Calculated properties

(001) B1 PbTe surface, thickness t = 16.4 Å
functional: MACE-MPA-0 (machine-learned potential)
specific surface energy: 0.16 J/m2

In2AsP (P-4m2), neutral In-on-P antisite, 32-atom cell, from the pure elements
functional: r2SCAN meta-GGA
remark: doubtful: it includes the strain energy of another functional's geometry
formation enthalpy: 2.59 eV

Mg2CdHgTe4 (P1, No. 1), Va_Hg⁰ center, supercell of 32 atoms
functional: DFT (PBEsol)
maximum atom-resolved spin moment: 0.010 μ_B

Fe2CoPt (Cmcm, No. 63)
functional: WC
DOS near EF (about ±0.2 eV): 0.784 states/eV per atom
degree of spin polarisation around EF: -56.88 %
maximum atom-resolved spin moment: 2.771 μ_B

(110) B1 NaCl surface, thickness t = 9.9 Å
functional: r²SCAN+D3(BJ)
electron affinity: 1.40 eV
lab value: NaCl (Fm-3m): electron affinity = 0.5 eV (single crystal, from Ag vacuum threshold minus Ag contact barrier, internal photoemission threshold)

TiSSe (P3m1), sheet, 2 layers
functional: PBE+D3(BJ)
mean nearest-neighbour (NN) spacing: 2.452 Å
thickness between the outermost atoms: 8.783 Å
average spacing between adjacent layers: 5.786 Å

Li2PdH4 (I4/mmm, No. 139), Pd_Li⁰ center, supercell of 28 atoms
functional: DFT (PBEsol)
mean outward displacement of first-shell atoms from the defect site: -0.242 Å
largest atomic shift in the host crystal: 0.279 Å

C14 HfAl2 (P63/mmc, No. 194), Zr_Hf center, 1 of 12 replaced
functional: DFT (PBE)
remark: doubtful: it includes the strain energy of another functional's geometry
ΔE_sub: -0.16 eV

Si-XII, H_i⁰ center, supercell of 32 atoms
functional: DFT (PBEsol)
calculated energy gap between occupied and unoccupied states: 0.000 eV

InGaN2 (Pmn21, No. 31)
functional: DFT (PBEsol)
B0: 156 GPa

(100) In3Ga2As4Sb surface (Imm2, No. 44), thickness t = 8.5 Å
functional: PBE+D3(BJ)
electron affinity: 3.94 eV

AgNiCuAl (P4mm, No. 99)
functional: DFT (PBE)
DOS near EF (about ±0.2 eV): 0.385 states/eV per atom
average Fermi velocity: 6.922 10⁵ m/s

PbGeC2 (P3m1, No. 156), Va_Pb⁰ center (site 1 of 2), supercell of 32 atoms
functional: RPBE
remark: doubtful: the moment doesn't fit the electron count, so bands are partly filled on this k-mesh
M_tot per cell: 0.857 μ_B
maximum atom-resolved spin moment: 0.132 μ_B

InPN2O (Cm)
functional: revPBE
cell volume per atom: 14.0 Å³ per atom

Sn2SSe (Amm2, No. 38), sheet, layer count 4
functional: rev-vdW-DF2
mean nearest-neighbour (NN) spacing: 2.664 Å
thickness between the outermost atoms: 20.27 Å
average spacing between adjacent layers: 5.808 Å

BN (P-6m2, No. 187), sheet, layer count 3
functional: HSE06@PBE
electron affinity: 0.83 eV
lab value: BN (cubic, F-43m): electron affinity = -0.3 eV

WMoO6 (Pmc21, No. 26), sheet, 1-layer slab
functional: LAK
hole eff. mass (directional harmonic avg.): 1.175 m_0

La2LuScO6 (P3m1, No. 156)
functional: r2SCAN meta-GGA
remark: doubtful
hole eff. mass (directional harmonic avg.): 2.337 m_0

SnGeSi2O8 (Cmmm, No. 65), In_Ge center, 1 of 4 replaced
functional: PW91
calculated maximum gap around the Fermi energy: 2.225 eV
calculated energy gap between occupied and unoccupied states: 0.000 eV

Sn2Si6C7Ge (P3m1, No. 156), Va_Si⁰ center (site 1 of 6), 48-atom simulation cell, with respect to the elemental phases
functional: AM05
remark: doubtful: it includes the strain energy of another functional's geometry
formation enthalpy: 6.80 eV

(100) PtNiGe2 surface (Pmn21, No. 31), thickness t = 3.6 Å
functional: WC
work function: 4.91 eV

(110) CrVO4 surface (I41md, No. 109), thickness t = 4.6 Å
functional: SevenNet-0 (machine-learned potential)
specific surface energy: 0.63 J/m2

LaYGeO5 (Pc), neutral Ge vacancy (site 1 of 2), 32-atom cell
functional: r2SCAN meta-GGA
M_tot per cell: 2 μ_B
maximum atom-resolved spin moment: 0.705 μ_B

MgSc2GeO6 (P21/c, No. 14), N_O center (site 1 of 3), 1 of 24 replaced
functional: r2SCAN meta-GGA
lattice constant a: 5.018 Å
unit cell dimension b: 5.323 Å
lattice parameter c: 9.027 Å
mean dopant–neighbour distance over the 4 closest atoms: 2.119 Å
relative change in mean atomic volume: 0.835 %

cubic perovskite RbMgF3 (Pm-3m), neutral Rb vacancy, 35-atom cell
functional: SCAN
M_tot per cell: 1 μ_B
maximum atom-resolved spin moment: 0.048 μ_B

In6SbAs2P3 (P31m, No. 157), Pb_In center (next to 1 As and 3 P), 5.56% Pb-doped
functional: r²SCAN+rVV10
remark: doubtful
M_tot per cell: 0.500 μ_B
maximum atom-resolved spin moment: 0.061 μ_B

LaNi4Al (P-6m2, No. 187)
functional: DFT (PBEsol)
DOS near EF (about ±0.4 eV): 0.665 states/eV per atom

LiTi2O4 (Imm2, No. 44)
functional: DFT (PBE)
DOS near EF (about ±0.4 eV): 0.227 states/eV per atom

InS (P63/mmc)
functional: PBE+D3(BJ)
cell volume per atom: 26.4 Å³ per atom
lab value: InS (Pnnm): volume = 23.29 Å³/atom (diffraction)

BiSbSeTe2 (P2/m, No. 10), sheet, layer count 2
functional: r²SCAN+D3(BJ)
ionisation energy: 5.10 eV

bcc W, Hf_W center, 1 of 32 replaced
functional: DFT (PBEsol)
ΔE_sub: -0.21 eV

CdZn3O4 (Amm2, No. 38), Cu_Zn center (site 2 of 2), 16.7% Cu-doped
functional: DFT (PBEsol)
calculated energy gap between occupied and unoccupied states: 0.000 eV